First-principles data

Formula & Space group & Theory & Result & expt. \\
\hline
ZnBe4S5 & R3m & DFT-HSE06 & theoretical direct band gap 4.73 eV; theoretical density 2.82 g cm⁻³ & - \\
K₂TlVO₄ (potassium thallium vanadium oxide) & #121 & DFT-HSE06 & theoretical direct band gap 3.98 eV & - \\
RbBe₂F₅ (rubidium beryllium fluoride) & #150 & DFT-r2SCAN & theoretical direct band gap 8.02 eV & - \\
Pt2SI2 & I41/amd & DFT-HSE06 & theoretical direct band gap 2.32 eV & - \\
Tl₂Te₃ (thallium telluride) & #15 & DFT-HSE06 & theoretical direct band gap 1.10 eV & band gap 0.68 eV \\
ordered Na₃.₅Li₀.₅GeO₄ & #1 & DFT-HSE06 & theoretical direct band gap 4.78 eV & - \\
Pb₂AlCl₇ (lead aluminum chloride) & #157 & DFT-HSE06 & theoretical direct band gap 4.47 eV & - \\
Sr₃Lu₂O₂F₈ & #12 & DFT-HSE06 & theoretical direct band gap 6.21 eV & - \\
CoP₂ (cobalt phosphide) & #14 & DFT-PBE & theoretical direct band gap 0.49 eV & band gap 0.34 eV (powder, temperature dependence of resistivity) \\
SrBi2O4 & P4/mmm & r2SCAN+rVV10 & theoretical direct band gap 1.04 eV & - \\
α-LiAlO₂ & - & DFT-PBE & theoretical direct band gap 6.29 eV & - \\
MgBeS₂ (magnesium beryllium sulfide) & #156 & DFT-HSE06 & theoretical direct band gap 4.31 eV & - \\
LiThNSe & #166 & r2SCANh & theoretical direct band gap 2.74 eV; theoretical band-gap energy (incl. SOC) 2.45 eV; theoretical density 7.23 g cm⁻³; formation energy ΔE_cp relative to the most competing phases 9 meV/atom & - \\
BaLu₂HfO₆ (barium lutetium hafnium oxide) & #4 & DFT-HSE06 & theoretical direct band gap 5.96 eV; theoretical density 9.13 g cm⁻³ & - \\
LiLaCdAs₂ (lithium lanthanum cadmium arsenide) & #164 & DFT-HSE06 & theoretical direct band gap 1.19 eV & - \\
Li₂ZnSiO₄ & #31 & DFT-HSE06 & theoretical direct band gap 5.91 eV & - \\